DFT-r2SCAN predicts that Ba2 Nb3 O9 Pb1 (space group P4/mmm, no. 123) (at p = 5 GPa) (remark: doubtful) has a density of states within about 0.4 eV of the Fermi level of 0.260 states/eV per atom. DFT-PBE gives Cr3 O8 W1 (space group Pm, no. 6) (biaxially strained by -1.5% in the (001) plane) a density of states within about 0.4 eV of the Fermi level of 0.328 states/eV per atom, a spin polarisation near the Fermi level of 78.85 %, a largest spin moment on one atom of 2.113 μB, an energy relative to the unstrained cell of 3.305 meV/atom and a mean in-plane stress, positive in tension of -3.258 GPa. DFT-PBE predicts that Hf1 O3 Se5 Ti3 (space group Pmm2, no. 25) (constrained to the HfTa$_3$Se$_5$O$_3$ lattice) has a density of states within about 0.4 eV of the Fermi level of 0.297 states/eV per atom. r2SCAN+D3(BJ) predicts that LiInPCl (space group P2/m) (at 3 GPa) (remark: doubtful) has a density of states within about 0.4 eV of the Fermi level of 0.156 states/eV per atom. DFT-PBEsol gives Mo6C5 (space group C2/m) a density of states within about 0.4 eV of the Fermi level of 0.584 states/eV per atom. DFT-PBE predicts that Fe2 Ni9 Pt1 (space group P4/mmm, no. 123) has a density of states within about 0.4 eV of the Fermi level of 1.054 states/eV per atom, a spin polarisation near the Fermi level of -51.72 % and a largest spin moment on one atom of 2.817 μB. vdW-DF-cx predicts that ordered Ta$_{0.5}$Nb$_{0.5}$C (space group P-6, no. 174) ((0001) plane strained biaxially by +2.4%, remaining dimensions unchanged) has a density of states within about 0.4 eV of the Fermi level of 0.546 states/eV per atom. DFT (LDA) gives Mo2 N3 Zr1 (space group P6$_3$22, no. 182) ((11-20) plane strained biaxially by +2.4%, remaining dimensions unchanged) a density of states within about 0.4 eV of the Fermi level of 0.414 states/eV per atom and a mean in-plane stress, positive in tension of 17.40 GPa. r2SCAN+D3(BJ) gives WMo3S4Te4 (space group Pm) (+1% biaxial strain in the (001) plane) a density of states within about 0.4 eV of the Fermi level of 0.304 states/eV per atom, an energy relative to the unstrained cell of 2.643 meV/atom and a mean in-plane stress, positive in tension of 1.877 GPa. DFT-r2SCAN gives Al8 Co1 Lu2 (space group P4/mmm, no. 123) a density of states within about 0.4 eV of the Fermi level of 0.295 states/eV per atom. DFT (LDA) gives Al3 Pd5 (space group Pbam, no. 55) (biaxially strained by +3% in the (010) plane) a density of states within about 0.4 eV of the Fermi level of 0.355 states/eV per atom. LAK predicts that ordered TiGe$_{0.5}$Si$_{1.5}$ (space group C222, no. 21) (strained +5.4% in shear between [010] and [001]) has a density of states within about 0.4 eV of the Fermi level of 0.336 states/eV per atom, an energy relative to the unstrained cell of 11.11 meV/atom and a shear stress of 4.474 GPa. LDA (VWN) gives Cu7 Mo6 (space group R-3m, no. 166) ((0001) plane strained biaxially by +3%, remaining dimensions unchanged) a density of states within about 0.4 eV of the Fermi level of 0.867 states/eV per atom. r2SCAN+rVV10 predicts that Mo3 Se1 Te7 W1 (space group Pm, no. 6) has a density of states within about 0.4 eV of the Fermi level of 0.273 states/eV per atom. WC+SOC predicts that C3 Ta2 V1 (space group P-3m1, no. 164) (constrained to the HfTa$_2$C$_3$ lattice) has a density of states within about 0.4 eV of the Fermi level of 0.469 states/eV per atom. DFT (LDA) gives Sc2AlB3N6 (space group P3m1) (on the lattice of Ga2AlB3N6) a density of states within about 0.4 eV of the Fermi level of 0.335 states/eV per atom. DFT-PBEsol predicts that Ta5Ge3 (space group I4/mcm) (+1.5% biaxial strain in the (001) plane) has a density of states within about 0.4 eV of the Fermi level of 0.402 states/eV per atom, an energy relative to the unstrained cell of 8.497 meV/atom and a mean in-plane stress, positive in tension of 5.452 GPa. SCAN gives Fe6 Ge6 Zr1 (space group P6/mmm, no. 191) (biaxially strained by +2.4% in the (11-20) plane) a density of states within about 0.4 eV of the Fermi level of 0.490 states/eV per atom, a spin polarisation near the Fermi level of -15.89 % and a largest spin moment on one atom of 2.582 μB. Experimentally, unstrained Fe6 Ge6 Zr1 (P6/mmm) has an ordered moment of 1.96 μB (for Fe, 2 K, powder neutron diffraction). LAK predicts that Fe1 Pt3 (space group P4/mmm, no. 123) (biaxially strained by +0.75% in the (001) plane) has a density of states within about 0.4 eV of the Fermi level of 0.645 states/eV per atom and a largest spin moment on one atom of 3.627 μB. In experiments on unstrained Fe1 Pt3 (Cu3Au type, Pm-3m), the ordered moment is 3.3 μB (for Fe, 0 K, saturation moment). PBE+rVV10L gives GeSi2C2Sn (space group P3m1) (+2.25% biaxial strain in the (0001) plane, other dimensions held) a density of states within about 0.4 eV of the Fermi level of 0.101 states/eV per atom. DFT-r2SCAN predicts that I2 N2 Pd3 Y1 (space group Cc, no. 9) has a density of states within about 0.4 eV of the Fermi level of 0.354 states/eV per atom. DFT-PBEsol gives FePt2Ni9 (space group P4/mmm) a density of states within about 0.4 eV of the Fermi level of 1.262 states/eV per atom, a spin polarisation near the Fermi level of -50.31 % and a largest spin moment on one atom of 2.823 μB. vdW-DF gives Al6 Cu3 Ir1 Ru4 (space group Amm2, no. 38) (biaxially strained by +1.5% in the (001) plane) a density of states within about 0.4 eV of the Fermi level of 0.500 states/eV per atom. WC predicts that ScNi6AsP3 (space group P-6m2) (+1.2% uniaxial strain along [0001]) has a density of states within about 0.4 eV of the Fermi level of 0.538 states/eV per atom, an energy relative to the unstrained cell of 1.036 meV/atom and a uniaxial stress, positive in tension of 2.289 GPa.